crystal & space group & case & experimental value & theory & remark & result \\
\hline
Y$_{2}$PdAg & P4/mmm & +1% biaxial strain in the (110) plane & - & PBEsol & without LO-TO splitting & ω$_{max}$(Γ) 170 cm^-1 \\
indium(III) phosphide (InP) & - & - & volume = 25.41 Å³/atom (diffraction) & r2SCAN & - & mean atomic volume 26 Å3/atom \\
ordered AlP$_{0.5}$As$_{0.375}$Sb$_{0.125}$ & P3m1 & - & - & AM05 & - & directional harmonic mean hole mass ⟨1/m$_{h}$*⟩⁻¹ 0.282 mₑ \\
SnSi$_{5}$C$_{6}$ & P31m & - & - & MS2 & doubtful: it includes the strain energy of another functional's geometry & formation energy from the elements -0.1 eV atom⁻¹ \\
Al2Se5 & I4/m & +2% uniaxial strain along [100], other dimensions held & - & evGW0@r2SCAN & - & calculated VBM–CBM gap 2.7 eV \\
ordered Sn$_{0.25}$Ge$_{0.75}$ & R$\bar{3}$m & +3% uniaxial strain along [11-20], other dimensions held & - & PBEsol & without LO-TO splitting & ω$_{max}$(Γ) 256 cm^-1 \\
Hg2Cd4S3Se3 & P3m1 & on the lattice of Hg2Zn4S3Se3 & - & r2SCAN & without LO-TO splitting & ω$_{max}$(Γ) 353 cm^-1 \\
Al$_{6}$PAs$_{4}$Sb & P3m1 & - & - & PET-OMat-S (machine-learned potential) & - & softest optical mode frequency at q = 0 (negative if unstable) 38.55 cm^-1 \\